SevenNet-l3i5 (machine-learned potential) gives B2 AuCd (Pm-3m) an elastic constant C11 of 78.20 GPa, an elastic constant C12 of 90.79 GPa and an elastic constant C44 of 11.48 GPa. In the lab, it shows a C11 of 90.3 GPa (bcc, ordered, single crystal), a C12 of 82.9 GPa (bcc, ordered, single crystal) and a C44 of 43.9 GPa (bcc, single crystal, ordered).
DFT-PBE gives HfGeO4 (Cmmm) (+0.75% uniaxial strain along [010]) a volume of 11 Å³ per atom. In experiments on unstrained HfGeO4 (I41/a), the volume is 10.34 Å³/atom (diffraction).
DFT-PBE predicts that Ti6GaPb (P-6m2) (uniaxially strained by +2% along [11-20]) has an energy relative to the unstrained cell of 1.258 meV/atom and a uniaxial stress, positive in tension of 1.214 GPa.
DFT-PBE predicts that VFe2BP (Cmcm) has a volume of 11 Å³ per atom.
MACE-MPA-0 (machine-learned potential) predicts that NaLiSbNbS6 (R3) has an elastic constant C44 of 5.30 GPa, a Poisson's ratio (Hill average) of 0.316, a longitudinal speed of sound in a polycrystal of 3.689 km/s, a transverse speed of sound in a polycrystal of 1.913 km/s and an elastic Debye temperature of 219.3 K.
DFT-PBE gives ordered Sn0.4Si0.6 (R-3m) a volume of 26 Å³ per atom.
DFT-PBEsol predicts that hexagonal lanthanum oxysulphide (P-3m1) (+2.4% biaxial (11-20) strain at constant perpendicular cell length) has a lowest optical phonon at the zone centre (negative if imaginary) of 96.04 cm⁻¹, a mean electronic relative permittivity of 5.310 and a long-wavelength refractive index (mean over directions) of 2.304. Experiment gives unstrained La2O2S (P-3m1) an electronic permittivity of 4.67 and a refractive index of 2.21.
DFT-PBEsol gives ZrTaTi2Si4 (Cmmm) a density of states within about 0.2 eV of the Fermi level of 0.576 states/eV per atom.